Calculated properties

At the DFT (r2SCAN) level, RuV₄W [Cmmm, No. 65] (-2% biaxial strain in the (001) plane) shows an a-axis length of 4.161 Å, a lattice parameter b of 8.861 Å, a c lattice constant of 4.326 Å, a density of 10.18 g/cc, a mean NN distance of 2.546 Å and a shortest bond length from W to its first coordination sphere of 2.560 Å. At the DFT (r2SCAN) level, AlAs₂In₂N [I4̄m2, No. 119] (+1% biaxial strain in the (001) plane) shows an a-axis length of 4.002 Å, a c lattice constant of 16.46 Å, a density of 5.298 g/cc, a mean NN distance of 2.353 Å, a shortest bond length from N to its first coordination sphere of 2.267 Å and a maximum distance from N to its first-shell neighbors of 2.267 Å. At the r²SCAN+D3(BJ) level, HfSeTe [P3m1] (+2% biaxial strain in the (0001) plane) shows an a-axis length of 3.940 Å, a c lattice constant of 6.448 Å, a density of 7.376 g/cc, a mean NN distance of 2.756 Å, a shortest bond length from Hf to its first coordination sphere of 2.684 Å and a maximum distance from Hf to its first-shell neighbors of 2.898 Å. At the hybrid DFT (HSE06) level, chalcopyrite silver aluminum sulfide shows an a-axis length of 5.741 Å, a c lattice constant of 10.39 Å, a density of 3.860 g/cc, a mean NN distance of 2.340 Å and an average bond length from Ag to its 4 closest atoms of 2.578 Å. When it is measured, a = 5.707, c = 10.28 Å (chalcopyrite, 298 K) and the density is 3.94 g/cm³ (chalcopyrite). At the DFT (r2SCAN) level, CaO₆PbSrZr [R3, No. 146] shows an a-axis length of 5.811 Å, a c lattice constant of 14.40 Å, a density of 6.174 g/cc, a mean NN distance of 2.163 Å, a shortest bond length from Ca to its first coordination sphere of 2.382 Å and a maximum distance from Ca to its first-shell neighbors of 2.472 Å. According to hybrid DFT (HSE06), Ba₂MnO₆Te [Fm3̄m, No. 225] (remark: not the ground state) has an a-axis length of 8.220 Å, a density of 6.616 g/cc, a mean NN distance of 2.150 Å and an average bond length from Ba to its 12 closest atoms of 2.909 Å. In the lab, it shows a = 8.226 Å (diffraction). At the DFT (r2SCAN) level, Hf₂N₂S [P3̄m1, No. 164] (+0.75% uniaxial strain along [0001]) shows an a-axis length of 3.563 Å, a c lattice constant of 6.448 Å, a density of 9.767 g/cc, a mean NN distance of 2.246 Å, a shortest bond length from S to its first coordination sphere of 2.811 Å and a maximum distance from S to its first-shell neighbors of 3.133 Å. According to DFT (r2SCAN), Al₂AsP [P4̄m2, No. 115] (at 2 GPa) has an a-axis length of 3.911 Å, a c lattice constant of 5.529 Å, a density of 3.138 g/cc, a mean NN distance of 2.382 Å, a shortest bond length from P to its first coordination sphere of 2.368 Å and a maximum distance from P to its first-shell neighbors of 2.368 Å. At the DFT (r2SCAN) level, Ca4La4IrRu [I4/mmm] (-0.5% biaxial strain in the (001) plane) shows an a-axis length of 7.823 Å, a c lattice constant of 11.88 Å, a density of 4.608 g/cc, a mean NN distance of 3.016 Å, a shortest bond length from Ru to its first coordination sphere of 2.729 Å and a maximum distance from Ru to its first-shell neighbors of 2.998 Å. At the DFT (r2SCAN) level, AlFO₄Sr₃ [I4/mcm, No. 140] shows an a-axis length of 6.754 Å, a c lattice constant of 11.16 Å, a density of 4.866 g/cc and a mean NN distance of 2.119 Å. Measurements on it find a = 6.782, c = 11.144 Å. At the DFT (r2SCAN) level, In2Ga2P3Sb [Cmm2] shows an a-axis length of 8.209 Å, a lattice parameter b of 8.275 Å, a c lattice constant of 5.884 Å, a density of 4.850 g/cc and a mean NN distance of 2.476 Å. At the r²SCAN+rVV10 level, Mo₃S₆Te₂W [P3m1, No. 156] (-1.2% biaxial strain in the (0001) plane) shows an a-axis length of 3.220 Å, a c lattice constant of 25.99 Å, a density of 6.543 g/cc, a mean NN distance of 2.456 Å, a shortest bond length from S to its first coordination sphere of 2.397 Å and a maximum distance from S to its first-shell neighbors of 2.415 Å. At the DFT (r2SCAN) level, GaAl3Sb4 [P-4m2] shows an a-axis length of 4.365 Å, a c lattice constant of 12.31 Å, a density of 4.515 g/cc and a mean NN distance of 2.669 Å. At the DFT (r2SCAN) level, AlIn₄N₅ [Imm2, No. 44] (-1.2% uniaxial strain along [010]) shows an a-axis length of 3.424 Å, a lattice parameter b of 17.10 Å, a c lattice constant of 4.905 Å, a density of 6.435 g/cc, a mean NN distance of 2.047 Å and a shortest bond length from Al to its first coordination sphere of 1.890 Å. At the DFT (r2SCAN) level, 2H-zinc sulfide shows an a-axis length of 3.806 Å, a c lattice constant of 6.245 Å, a density of 4.130 g/cc, a mean NN distance of 2.334 Å and an average bond length from Zn to its 4 closest atoms of 2.335 Å. Measurements on it find a = 3.823, c = 6.261 Å (diffraction) and a density of 4.09 g/cm³ (wurtzite 2H, X-ray density). According to DFT (r2SCAN), CN₂Ta₂Zr [Pm, No. 6] has an a-axis length of 5.235 Å, a lattice parameter b of 2.988 Å, a c lattice constant of 5.383 Å, a density of 11.09 g/cc, a mean NN distance of 2.114 Å and an average bond length from Zr to its 6 closest atoms of 2.277 Å.